First-principles data

Formula; Symmetry; Case; Theory; Mean atomic volume [Å³ per atom]; observed
LaZn3Si2; P6/mmm; -; PBEsol; 17.6; -
KSn₂AsBr₂; P6̄m2, No. 187; -; r²SCAN; 31.1; -
ordered MoSSe₀.₅Te₀.₅; P3m1, No. 156; (0001) plane strained biaxially by +1%; r2SCAN+rVV10; 20.8; -
Ti₆GaAs; P6̄m2, No. 187; (0001) plane strained biaxially by -2%; PBEsol; 15.1; -
MnP-type PtGe; Pnma; +0.5% biaxial strain in the (001) plane; SevenNet-0 (machine-learned potential); 16.9; unstrained PtGe (Pnma): volume = 16.14 Å³/atom (diffraction)
anatase TiO₂; -; starting from the anatase phase; LDA; 11.0; volume = 11.35 Å³/atom (298 K, diffraction)
NiAs-type BaO; P6₃/mmc, No. 194; (0001) plane strained biaxially by +1%; PBE; 21.2; -
ordered AlP₀.₅Sb₀.₅; R3m, No. 160; under uniaxial strain of -3% in the [0001] direction; PET-MAD-S 1.6+D3(BJ) (machine-learned potential); 24.1; -
RuWCN; P6₃mc, No. 186; -; MACE-MPA-0 (machine-learned potential); 10.1; -
GeHfO₄; P3̄m1, No. 164; at a pressure of 2 GPa; PET-OMAD-S (machine-learned potential); 24.3; GeHfO4 (I41/a) at ambient pressure: volume = 10.34 Å³/atom (diffraction)
rock-salt PbSe; Fm-3m; -3% uniaxial strain along [111]; GFN1-xTB (tight binding); 25.8; unstrained PbSe (Fm-3m): volume = 28.45 Å³/atom (120 K, diffraction)
Cu; Fm-3m; -0.8% uniaxial strain along [110]; PBE; 12.0; unstrained Cu (Fm-3m): volume = 11.58 Å³/atom (diffraction)
Mn₂PCl; P4mm, No. 99; -; rev-vdW-DF2; 19.1; -
HfSnS₂Se₂; P3m1, No. 156; at a pressure of 1 GPa; optB88-vdW; 24.3; -
Hf₄Fe₂B; Fd3̄m, No. 227; -; PBE; 16.7; -
AgAl3; Cmmm; -; PBEsol; 16.3; -
FeAl; Pm-3m; +2% biaxial strain in the (001) plane; CHGNet 0.3.0 (machine-learned potential); 12.0; unstrained FeAl (Pm-3m): volume = 12.32 Å³/atom (diffraction)
ordered Mg₀.₆₂₅Zn₀.₃₇₅O; R3m, No. 160; -; PBE; 9.9; -
Ti₂Ta₂Co₅Ni; P4mm, No. 99; under uniaxial strain of +2% in the [001] direction; PET-OMat-S (machine-learned potential); 13.3; -
ordered W₀.₇₅Mo₀.₂₅O₃; Pmmm, No. 47; under uniaxial strain of -0.5% in the [100] direction; CHGNet 0.3.0 (machine-learned potential); 14.3; -
ordered LiCl₀.₇₅Br₀.₂₅; Cmmm, No. 65; -; PBE; 18.0; -
Zn₄Ta₂O₉; P3̄c1, No. 165; (0001) plane strained biaxially by -1%; r²SCAN; 10.9; -
AlB₅N₆; P3m1, No. 156; under uniaxial strain of +1% in the [11̄00] direction; PBE; 6.8; -
Na5LiSe6; P-62m; -; PBEsol; 24.4; -
Sb; Cmce, No. 64; at a pressure of 2 GPa; PBE+D3(BJ); 28.0; Sb (R-3m) at ambient pressure: volume = 30.20 Å³/atom (diffraction)
HgZn₂Sn₃P₆; P4̄m2, No. 115; (001) plane strained biaxially by -3%; PET-OMat-S (machine-learned potential); 23.5; -
Li4RuIrO6; C2; -; SevenNet-l3i5 (machine-learned potential); 9.3; -
Lu₄AlNbO₁₀; Cc, No. 9; (001) plane strained biaxially by +4.5%; MACE-MPA-0 (machine-learned potential); 15.2; -
TaSiC2; P-4m2; -; optB88-vdW; 12.5; -
Mn₃Al; I4/mmm, No. 139; (001) plane strained biaxially by -1%; PET-OMat-S (machine-learned potential); 12.4; -
Ta₃W₂C₅; R3̄m, No. 166; (0001) plane strained biaxially by +1.5%; PET-MAD-S 1.6 (machine-learned potential); 11.0; -
tetragonal LaC₂; -; under uniaxial strain of +1.6% in the [001] direction; PBEsol; 16.7; unstrained LaC2 (I4/mmm): volume = 16.95 Å³/atom (diffraction)